## ZnGa2S4 (P1)
DFT (PBEsol) results
total-energy difference E − E(ordered I-4): 17.14 meV atom⁻¹

## ScFeGe (P-62m, hexagonal), biaxially strained by -0.5% in the (10-10) plane
DFT (LDA) results
electronic density of states near the Fermi level (within about 0.2 eV): 1.139 states/eV per atom
near-E_F spin polarization: -52.44 %
largest local spin magnetic moment μ_spin: 1.621 μB
measured: unstrained ScFeGe (hexagonal Fe2P-type, P-62m): ordered moment = 0.53 μB (single crystal, for Fe, 4 K, single-crystal neutron diffraction)

## CdHg3STe3 (Pmm2, orthorhombic)
PET-OMAD-S (machine-learned potential) results
volume: 32.0 Å³ per atom

## Co2CrFe3O8 (R-3m, rhombohedral), biaxially strained by +1.5% in the (0001) plane
DFT (PBE) results
out-of-plane strain ε_⊥ for the (0001) orientation: -1.201 %

## distorted inverse spinel LiCuVO4
PBE+U results
volume: 10.8 Å³ per atom
measured: volume = 10.26 Å³/atom (diffraction)

## SrCaTi2O6 (P4/mmm), at 7.5 GPa
DFT (PBE) results
unit cell dimension a: 3.860 angstrom
length of lattice vector c: 7.716 angstrom
theoretical density: 4.613 g/cm³
average nearest-neighbor distance: 2.082 angstrom
minimum first-shell distance around O: 1.905 angstrom
d_max from O to its first coordination shell: 1.953 angstrom

## TaNbAsP (Pmm2, orthorhombic), uniaxial strain ∥ [010]: -1.6%
DFT (PBEsol) results
remark: doubtful
electronic density of states near the Fermi level (within about 0.2 eV): 0.143 states/eV per atom

## ZrTe2 (P-3m1), at 3 GPa
r²SCAN+rVV10 results
electronic density of states near the Fermi level (within about 0.2 eV): 0.255 states/eV per atom
mean Fermi velocity ⟨v_F⟩: 4.954 10⁵ m/s

## Ge3HfO8 (Immm, orthorhombic), uniaxial strain ∥ [010]: +0.75%
DFT (PBE) results
hole conductivity effective mass (directional harmonic mean): 1.643 m_e
E(ε) − E(0): 0.550 meV atom⁻¹
uniaxial stress σ (positive in tension): 2.190 GPa

## SnTiSi2O8 (Cmmm)
DFT (PBE) results
remark: without LO-TO splitting
ω_max(Γ): 818 cm⁻¹

## double perovskite Ba2FeMoO6
DFT (PBE) results
electronic density of states near the Fermi level (within about 0.2 eV): 0.203 states/eV per atom
near-E_F spin polarization: -100 %
largest local spin magnetic moment μ_spin: 3.551 μB
measured: ordered moment = 4.1 μB (for Fe, give or take 0.1, at 10 K, by neutron diffraction, on a powder)

## BaSrHf2O6 (I-42m)
DFT (PBE) results
remark: doubtful
hole conductivity effective mass (directional harmonic mean): 1.596 m_e